TaNbS$_{5}$ in Imma, #74 was studied in MACE-MPA-0 (machine-learned potential), where its formation energy from the elements equals -0.6 eV atom⁻¹.
SnZnTe$_{2}$ in P$\bar{6}$m2, #187 was studied in DFT (LDA) (remark: doubtful: it includes the strain energy of another functional's geometry), where its formation energy from the elements equals 0.0 eV atom⁻¹.
Within PBE+D3(BJ), NbPt$_{2}$Se$_{6}$ in C2/m, #12 is found to have a formation energy from the elements of -0.4 eV atom⁻¹.
Within DFT (PBEsol), BaPbHf2O6 in P4/mmm is found to have a formation energy from the elements of -3.0 eV atom⁻¹.
Within DFT (PBEsol), zinc tin diarsenide (ZnSnAs$_{2}$) in R3m, #160 (remark: doubtful: it includes the strain energy of another functional's geometry) is found to have a formation energy from the elements of -0.1 eV atom⁻¹. As measured, ZnSnAs2 (I-42d) has a formation enthalpy of -58.6 kJ/mol.
TaO$_{4}$ in P4/mcc, #124 was studied in MACE-MPA-0 (machine-learned potential), where its formation energy from the elements equals -1.3 eV atom⁻¹.
Ti$_{2}$ZrMoC$_{4}$ in P2/m, #10 was studied in PET-MAD-S 1.6 (machine-learned potential), where its formation energy from the elements equals -0.8 eV atom⁻¹.
Within PBE+U, SrLuNi$_{4}$O$_{7}$ in Cmc2$_{1}$, #36 is found to have a formation energy from the elements of -1.9 eV atom⁻¹.
Within DFT (PBE), SiGe in Pmma is found to have a formation energy from the elements of 0.0 eV atom⁻¹.
Within PET-MAD-S 1.6 (machine-learned potential), Sc$_{4}$AsN$_{3}$ in Cm, #8 is found to have a formation energy from the elements of -1.6 eV atom⁻¹.
Sn2Mo2S7Se in P3m1 was studied in DFT (LDA) (remark: doubtful: it includes the strain energy of another functional's geometry), where its formation energy from the elements equals -0.5 eV atom⁻¹.
TiCo$_{2}$Al in P4/mmm, #123 was studied in SevenNet-l3i5 (machine-learned potential), where its formation energy from the elements equals -0.6 eV atom⁻¹. Measurements on TiCo2Al (Fm-3m) find a formation enthalpy of -220 kJ/mol, or -0.57 eV/atom (powder, 298 K, high-temperature direct synthesis calorimetry).
Within DFT (PBEsol), Ta2CSi in R-3m is found to have a formation energy from the elements of -0.4 eV atom⁻¹.
Ag$_{2}$In$_{2}$Bi in Cm, #8 was studied in DFT (LDA) (remark: doubtful: it relaxed to a cell whose proportions differ from the given one's by over 8%), where its formation energy from the elements equals 0.1 eV atom⁻¹.
Sr$_{2}$VAl$_{3}$O$_{8}$ in P2$_{1}$, #4 was studied in PBE+U, where its formation energy from the elements equals -3.2 eV atom⁻¹.
Within DFT (LDA), TaSnS4 in P-3m1 (remark: doubtful: it includes the strain energy of another functional's geometry) is found to have a formation energy from the elements of -0.8 eV atom⁻¹.
Mn2Ag4GaSi in R-3m was studied in DFT (PBEsol) (remark: doubtful: it includes the strain energy of another functional's geometry), where its formation energy from the elements equals 0.2 eV atom⁻¹.
Within DFT (PBE), Ag9NiSn3 in P31m is found to have a formation energy from the elements of 0.0 eV atom⁻¹.
ZrHfS4 in Cmmm was studied in DFT (PBEsol), where its formation energy from the elements equals -1.5 eV atom⁻¹.
Within LAK, Re2S2SeTe in P3m1 (remark: doubtful: it includes the strain energy of another functional's geometry) is found to have a formation energy from the elements of -0.1 eV atom⁻¹.
Al$_{2}$NP in R3m, #160 was studied in DFT (LDA), where its formation energy from the elements equals -0.8 eV atom⁻¹.
In2TeSe in Cm (Cm order with 56% unlike pairs) was studied in MACE-MPA-0+D3(BJ) (machine-learned potential), where its formation energy from the elements equals -0.4 eV atom⁻¹.
Within DFT (PBEsol), Ba$_{2}$ZrSnSe$_{6}$ in P4/mmm, #123 is found to have a formation energy from the elements of -1.2 eV atom⁻¹.
Within DFT (r2SCAN), La2NiIn5Ga5 in I-4m2 is found to have a formation energy from the elements of -0.4 eV atom⁻¹.